Calculated properties

cyanospinel K2HgC4N4
functional: DFT (r2SCAN)
isotropic shear modulus: 2.66 GPa
isotropic Young's modulus: 7.59 GPa
isotropic Poisson's ratio: 0.427
elastic constant C11: 22.3 GPa
elastic constant C12: 14.7 GPa
elastic constant C13: 14.7 GPa

marcasite-type FeSe2 [Pnnm]
functional: PBE+D3
net magnetic moment: 0.00 μB per atom

cubic CdSe [#216]
functional: revTPSS
volume: 29.0 Å³ per atom
expt.: CdSe (P63mc): volume = 28.05 Å³/atom (diffraction)

WOCl4 [#79]
functional: vdW-DF3-opt2
formation energy: -1.39 eV per atom
expt.: formation enthalpy = -671.1 kJ/mol, or -1.159 eV/atom (298.15 K)

alpha-TeO2, r2SCAN-optimized structure
functional: r2SCAN0
computed band gap: 5.15 eV
expt.: optical gap = 3.75 eV (α)

GdIr2 [Fd-3m]
functional: revPBE
formation energy: -0.77 eV per atom
expt.: formation enthalpy = -210 kJ/mol (powder, direct synthesis calorimetry)

Na2IrO3 [C2/m]
functional: r2SCAN0
formation energy: -1.38 eV per atom

CuRb2Cl4 [#64]
functional: PBE, Reuss's bound, as under hydrostatic pressure
bulk modulus: 13 GPa